Formula  Space group  Theory  Result  expt.
BaMgTeSe  P63mc  r²SCAN+rVV10  calculated band gap 2.73 eV  -
NaCl-type mercury telluride  -  r²SCAN+D4, harmonic  lowest optical phonon at Γ (negative if imaginary) by r2SCAN 84 cm⁻¹; highest phonon at Γ without the LO shift by r2SCAN 84 cm⁻¹; lowest phonon among the waves that double the cell (negative if imaginary) by r2SCAN -30 cm⁻¹; most imaginary phonon (negative, or 0 if there is none) by r2SCAN -31 cm⁻¹; top of the phonon spectrum by r2SCAN 129 cm⁻¹  HgTe (zinc blende, F-43m): highest zone-centre phonon = 116 cm⁻¹ (film, 1.5 K, resonant Raman scattering)
orthorhombic scandium rhenium boride ScRe₅B₃  Fmmm  r2SCAN  formation energy -0.27 eV/atom  -
tetragonal radium nickel oxide Ra₃NiO₅  I4/mcm  r²SCAN+U  formation energy -2.11 eV/atom  -
hexagonal zirconium beryllium antimonide Zr₆BeSb₂  P-62m  r2SCAN  energy given off on taking up H2 1.66 eV per molecule; mass that the first step takes up as H2 0.66 %  -
vacancy-ordered double perovskite cesium hafnium chloride  -  r²SCAN+rVV10  density 4.00 g/cm³; energy above competing phases -76 meV/atom; cohesive energy 4.20 eV/atom  density = 3.9 g/cm³ (single crystal)
K2NiBr6  P4/mnc  DD-r²SCANH with spin-orbit coupling  calculated band gap 0.96 eV  -
tetragonal rubidium sodium oxide RbNaO  P4/nmm  r²SCAN+rVV10  bulk modulus 43 GPa  -
CoFe2O2F4  P21  r²SCAN+U  net magnetic moment 0.00 μB/atom  -
rhombohedral Cu₃MnSeS₃  R3m  r²SCAN+rVV10  formation energy -0.42 eV/atom  -
orthorhombic boron oxide  Cmcm  r²SCAN+rVV10  bulk modulus 60 GPa  B2O3 (amorphous): bulk modulus = 12.1 GPa (293 K)
trigonal Ta₂CN₂  P-3m1  r²SCAN+rVV10  volume 12.4 Å³/atom  -
tetragonal protactinium titanium arsenide PaTiAs  P4/nmm  r2SCAN  density 9.65 g/cm³; energy above competing phases 122 meV/atom; cohesive energy 5.39 eV/atom; states at Fermi level 1.50 per eV per atom  -
ZnMn3Te4  I-42m  r2SCAN  largest atomic moment 4.40 μB  -
cubic rubidium lithium thallium fluoride Rb₂LiTlF₆  Fm-3m  r2SCAN  bulk modulus 46 GPa  -
tetragonal lithium manganese telluride Li₂Mn₃Te₄  I-42m  r²SCAN+rVV10  calculated band gap 1.64 eV  -
K2ZnF4  Fd-3m  r2SCAN  density 3.00 g/cm³; cohesive energy 3.71 eV/atom  -
cubic Li-Mn-Au-Al compound LiMnAuAl  F-43m  r2SCAN  density 8.03 g/cm³; energy above competing phases 60 meV/atom; cohesive energy 3.35 eV/atom; states at Fermi level 0.18 per eV per atom  -
cubic NaBa₂IO₆  Fm-3m  r2SCAN  energy to give off O2 3.02 eV per molecule; mass that the first step gives off as O2 12.3 %  -
CsTmMo2O8  Pccm  r2SCAN  volume 15.8 Å³/atom  -
Be2B2O3  I41/amd  r2SCAN  density 3.01 g/cm³; energy above competing phases 402 meV/atom; cohesive energy 6.01 eV/atom  -
Mn5Se4Br2  C2  r²SCAN+rVV10  largest atomic moment 4.32 μB; magnetisation 0.00 T; lead of parallel spins over the best other order -181 meV per magnetic atom  -
hexagonal Hf-Sn compound Hf₅Sn₃  P6₃/mcm  r2SCAN  volume 21.8 Å³/atom  volume = 21.79 Å³/atom (diffraction)
monoclinic CuTeSeCl  P2₁/c  r²SCAN+rVV10  volume 24.9 Å³/atom  -